ordered InSe₀.₇₅S₀.₂₅ (P3m1, #156), Bi substituting for Se (Bi_Se) (site 1 of 3), 1 of 12 replaced / r2SCAN+D3(BJ) (remark: doubtful: it includes the strain energy of another functional's geometry) / substitution energy 2.32 eV
Li2CuP (P63/mmc), Pb substituting for Li, 1 in 16 / DFT (PBEsol) (remark: doubtful: it includes the strain energy of another functional's geometry) / substitution energy 2.90 eV
NbS₄Se₂W₂ (Cm, #8), two-dimensional crystal, layer count 1 / PBE+D3(BJ) (remark: doubtful) / work function 5.73 eV
GeMgMn (100) (P4/nmm, #129), 7.8 Å thick film / DFT (PBE) / mean distance to the nearest neighbour 2.557 Å / distance between the film's outermost nuclei 6.093 Å / shortest distance between two atoms 2.428 Å
CuS₄Zn (P2₁/c, #14) / PET-OMat-S (machine-learned potential) / formation energy -0.23 eV per atom
rutile (titania), (001) slab, 4.4 Å thick film / DFT (LDA) / ionization potential 5.64 eV [expt.: ionisation energy 7.36 eV (single crystal, (001) face, photoelectron spectroscopy)]
MoNTa (P4/nmm, #129), C substituting for N (C_N), 1 of 8 replaced / DFT (PBEsol) / density of states within about 0.4 eV of the Fermi level 0.276 states/eV per atom
B2 MgLa (Pm-3m), (110) surface, 11.2 Å film / DFT (PBE) / density of states within about 0.2 eV of the Fermi level 1.150 states/eV per atom
GeSb₂Se₄ (R3m, #160) / vdW-DF2 / volume 31.0 Å³ per atom
rhombohedral perovskite AlBiO₃ / DFT (PBEsol) / volume 11.3 Å³ per atom
Al3InGa2Se4S2 (Cm) / PET-OMat-S+D3(BJ) (machine-learned potential) / shear modulus (Hill average) 17.24 GPa / Young's modulus (Hill average) 43.33 GPa / highest zone-centre vibration of the computed cell 450.6 cm⁻¹ / energy of mixing from In2GaSe2S and Al2GaSe2S in the Cm structure -4.707 meV/atom
ordered Hf₀.₅Ti₀.₅O₂ (100) (I4̄m2, #119), 9.7 Å thick film / hybrid DFT (HSE06) / ionization potential 7.44 eV
ordered RbAg₄Te₁.₅Se₁.₅ (Pmm2, #25) / DFT (PBEsol) / formation energy -0.27 eV per atom
Al₂As₅BIn₂ (Cm, #8) / PBEsol+D3(BJ) / mean electron effective mass 0.09 electron masses
ordered InTe₀.₅Se₀.₅ (R3m, #160), Bi substituting for Se (Bi_Se), 1 of 7 replaced / r2SCAN+D3(BJ) / lattice constant a 4.220 Å / lattice constant c 25.75 Å / mean distance from the doped site to its 3 nearest neighbours 2.876 Å / change in volume per atom 0.963 %
Sn5S2Se3 (R-3m), (11-20) surface, 4.2 Å film / DFT (PBE) / surface energy 0.11 J/m²